DFT results

compound  space group  system  method  remark  top zone-centre optical mode [1/cm]  experiment
trigonal Sn₃Ti₂S₇Se₃  P3m1  -1.5% uniaxial strain parallel to [112̄0]  PET-OMAD-S+D3(BJ) (machine-learned potential)  without LO-TO splitting  372  -
Ti8Fe2ZnCd  I4/mmm  -  r2SCAN meta-GGA  without LO-TO splitting  344  -
tetragonal intermetallic V₂Ag₃  I4/mmm  -  MACE-MPA-0 (machine-learned potential)  without LO-TO splitting  191  -
monoclinic intermetallic Ca₂La₄CoNi₃  Cm  biaxially strained by -1% in the (001) plane  DFT (PBEsol)  without LO-TO splitting  175  -
orthorhombic VCdCu₂S₂Se₂  Fmm2  -  SevenNet-0 (machine-learned potential)  without LO-TO splitting  353  -
cubic barium calcium gold phosphide (BaCaAuP)  F4̄3m  -  DFT (PBEsol)  without LO-TO splitting  158  -
rhombohedral indium gallium sulfide (InGaS₂)  R3m  +1% uniaxial strain parallel to [0001]  r2SCAN+D3(BJ)  without LO-TO splitting  340  -
zincblende SiGe  F4̄3m  -  PET-OMAD-S (machine-learned potential)  without LO-TO splitting  403  Si0.5Ge0.5 (diamond-type random alloy, Fd-3m): highest zone-centre phonon = 490 cm⁻¹ (film, 300 K, Raman scattering)